DFT results

crystal & space group & system & method & remark & result & measured \\
\hline
AgCuO4 & Amm2, no. 38 & under 5 GPa & PBEsol & - & lattice parameter a 4.162 angstrom; unit-cell edge length b 2.949 angstrom; c 9.614 angstrom; density 6.626 g/cm³; average nearest-neighbor distance 1.965 angstrom; shortest center-to-vertex distance in the Ag coordination polyhedron 2.015 angstrom & - \\
LaLuO3 (lanthanum lutetium oxide) & C2/m, no. 12 & - & PBE0@PBE & - & calculated E_g 6.47 eV & LaLuO3 (Pnma): optical gap 5.6 eV (at an unstated temperature, on a single crystal) \\
C & Fd-3m & - & PBEsol & without LO-TO splitting & ω_max(Γ) 1333 cm^-1 & highest zone-centre phonon 1332 cm⁻¹ (diamond, single crystal, Raman) \\
VN (vanadium mononitride) & P6_3/mmc, no. 194 & - & LDA & - & electronic density of states near the Fermi level (within about 0.2 eV) 0.462 states/eV per atom & - \\
WSbF & P-6m2, no. 187 & - & PET-MAD-S 1.6 (machine-learned potential) & doubtful: it includes the strain energy of another functional's geometry & E_form -0.22 eV atom⁻¹ & - \\
Hf3Si3N8 & P-6, no. 174 & - & LDA & doubtful & direction-averaged hole mass m_h (harmonic mean) 1.757 m_e & - \\
Mg2Zn2SSe3 & P3m1, no. 156 & (0001)-plane biaxial strain: -1% & PBEsol & - & lattice parameter a 3.998 angstrom; c 13.33 angstrom; density 4.034 g/cm³; average nearest-neighbor distance 2.430 angstrom; shortest center-to-vertex distance in the Zn coordination polyhedron 2.320 angstrom; first-shell Zn bond distance (max.) 2.451 angstrom & - \\
Hf2Zr2NbN5 & R-3m, no. 166 & - & PET-OMat-S (machine-learned potential) & - & cell volume per atom 11.7 Å³/atom & - \\
Rb2AgInBr6 & Fm-3m, no. 225 & using the Cs2AgInBr6 cell parameters & PBEsol & - & bulk elastic modulus 26 GPa & - \\
kyanite (Al2SiO5) & - & - & mBJ & - & electron effective mass 0.45 m_e & - \\
Ti2NbAl5 & Pmm2, no. 25 & (100)-plane biaxial strain: -3% & WC & - & electronic density of states near the Fermi level (within about 0.2 eV) 0.475 states/eV per atom & - \\
WN2 & P-6m2 & - & optB88-vdW & - & cell volume per atom 9.7 Å³/atom & WN2 (R-3m): volume 13.18 Å³/atom (diffraction) \\
α-Sn & Fd-3m & at 0.5 GPa & GFN1-xTB (tight binding) & - & cell volume per atom 34.1 Å³/atom & Sn (Fd-3m) at ambient pressure: volume 34.19 Å³/atom (diffraction) \\
La4Mn3RuSi4 & Pmm2, no. 25 & - & PW91 & doubtful: it includes the strain energy of another functional's geometry & E_form -0.54 eV atom⁻¹ & - \\
Fe2Pt3Pd3 & P4mm, no. 99 & (001)-plane biaxial strain: -1.5% & EAM (force field) & - & strain energy per atom 4.497 meV/atom; average in-plane normal stress (+ tensile, − compressive) -3.510 GPa & - \\
NaNbO3 (sodium niobium oxide) & R3m, no. 160 & - & PET-OMAD-S (machine-learned potential) & doubtful: the cell is unstable against strain in DFT & elastic stiffness constant C11 232.0 GPa; elastic stiffness constant C12 112.8 GPa; elastic stiffness constant C13 97.39 GPa; elastic stiffness constant C33 214.1 GPa; elastic stiffness constant C44 1.99 GPa & - \\